Compound	Space group	System	Method	Remark	Maximum local spin moment [Bohr magnetons]	experiment
vanadium(III) oxyfluoride	Pmmn, orthorhombic	2D sheet, thickness 1 layer	PBE+D3(BJ)	-	1.835	-
Ba2O6SnZr	P4/mmm, tetragonal	N substitutional on O (next to 2 Sn), with 16.7% nitrogen	r²SCAN	doubtful	0.610	-
half-Heusler BiGdPt	-	-	PBE	-	6.951	ordered moment = 7.6 μB (half-Heusler (MgAgAs type), for Gd, 0 K, neutron powder diffraction)
KMnS2	C2/c, monoclinic	-	revPBE	-	1.792	-
AuBe5-type ZrNi5	F-43m	-	AM05	-	0.172	-
(100)-oriented double perovskite CoO6ReSr2 surface	-	5.6 Å slab	PBE	not the ground state	1.975	-
europium(II) oxide	-	(110)-oriented slab, thickness: approx. 9 Å	r²SCAN	-	6.674	-
(10-10)-oriented FeGeHf surface	P-62m, hexagonal	5.6 Å slab	LDA	doubtful	1.801	-
marcasite-type FeSe2	Pnnm	neutral Fe-on-Se antisite, 24-atom cell	PBE	-	2.364	-
F6K2MgNi	P4/mmm, tetragonal	-	LDA	-	1.694	-
BiFe2AlO6	R3	-	mBJ	-	4.035	-
GaN6Sc5	P-3m1, trigonal	neutral vacant Sc site (site 3 of 3), 48-atom host supercell	PBEsol	-	0.101	-